r²SCAN gives Mo6NbMnS16 (#187) (remark: the magnetic order is undecided) a largest atomic moment of 2.07 μB, a magnetisation of 0.02 T, a size of the spin polarisation at Fermi level of 55 % and a lead of parallel spins over the best other order of 0.0 meV per magnetic atom. r²SCAN gives Mo3N4 (#166) a density of 8.38 g/cm³, an energy above competing phases of 108 meV/atom, a cohesive energy of 5.60 eV/atom and a states at Fermi level of 0.24 per eV per atom. HSE06 predicts that Co2SnBr6 (I4mm) has a calculated band gap of 2.95 eV. r²SCAN predicts that FeMnGe (#62) has a largest atomic moment of 3.37 μB, a magnetisation of 1.58 T, a size of the spin polarisation at Fermi level of 8 % and a lead of parallel spins over the best other order of 99.6 meV per magnetic atom. r²SCAN gives CaSrSi2F12 (#111) a volume of 11.9 Å³ per atom. r²SCAN gives Ca2Bi2P3O12Cl (#1) a shear modulus of 34 GPa and a Young's modulus of 86 GPa. r²SCAN predicts that TiO2-OI has a volume of 9.6 Å³ per atom. As measured, it has a volume of 10.72 Å³/atom (diffraction). r2SCAN+U gives MoNi2O5 (#2) a volume of 11.1 Å³ per atom.